DFT results

When monoclinic RbAlP (C2/m) (uniaxial strain ∥ [010]: +0.8%) is calculated with PET-OMAD-S (machine-learned potential), the strain energy is 0.260 meV atom⁻¹ and the uniaxial stress (tension positive) is 0.443 GPa.
Experimentally, CsCuBr3 (C2221) has a volume of 30.98 Å³/atom (diffraction). We ran DFT-PBEsol on hexagonal CsCuBr3 (cesium tribromocuprate(II)) (P63/mmc) (remark: doubtful) and found that its average volume per atom is 28.7 A^3/atom.